{"compound": "trirutile MgTa2O6", "lab value": "optical gap = 4.28 eV (at an unstated temperature, from the absorption edge in transmission, on a single crystal), band gap = 4.28 eV (absorption edge in optical transmission)", "method": "HSE06", "calculated least direct gap [eV]": 4.48, "calculated band gap with spin-orbit coupling [eV]": 4.45}
{"compound": "SrAl2O4", "space_group": "Cmcm", "lab value": "SrAl2O4 (P21): band gap = 6.5 eV", "method": "HSE06", "calculated least direct gap [eV]": 5.48, "calculated band gap with spin-orbit coupling [eV]": 5.48}
{"compound": "paraelectric LiNbO3", "lab value": "LiNbO3 (R3c): smallest direct gap = 3.9 eV (single crystal, 298 K, direct transition)", "method": "HSE06", "calculated least direct gap [eV]": 4.06}
{"compound": "Zn3TeS2", "space_group": "Cc", "method": "HSE06", "calculated least direct gap [eV]": 2.58, "calculated band gap with spin-orbit coupling [eV]": 2.47}
{"compound": "KYMnWO6", "space_group": "P21", "method": "r2SCAN+U", "calculated least direct gap [eV]": 2.80, "calculated band gap with spin-orbit coupling [eV]": 2.61}
{"compound": "Cd5OS4", "space_group": "I-4m2", "method": "HSE06+D3", "calculated least direct gap [eV]": 1.82, "calculated band gap with spin-orbit coupling [eV]": 1.80, "density [g/cm³]": 5.23, "energy above competing phases [meV/atom]": 47}
{"compound": "scheelite-type ZrGeO4", "method": "r2SCAN+rVV10", "calculated least direct gap [eV]": 4.74}
{"compound": "LuVO4", "space_group": "C2/m", "lab value": "LuVO4 (I41/amd): band gap = 3.79 eV (normal-incidence reflectance maximum); LuVO4 (zircon-type, I41/amd): density = 6.266 g/cm³ (single crystal, 296 K, X-ray density, single-crystal X-ray diffraction)", "method": "HSE06", "calculated least direct gap [eV]": 4.82, "density [g/cm³]": 5.49, "energy above competing phases [meV/atom]": 70}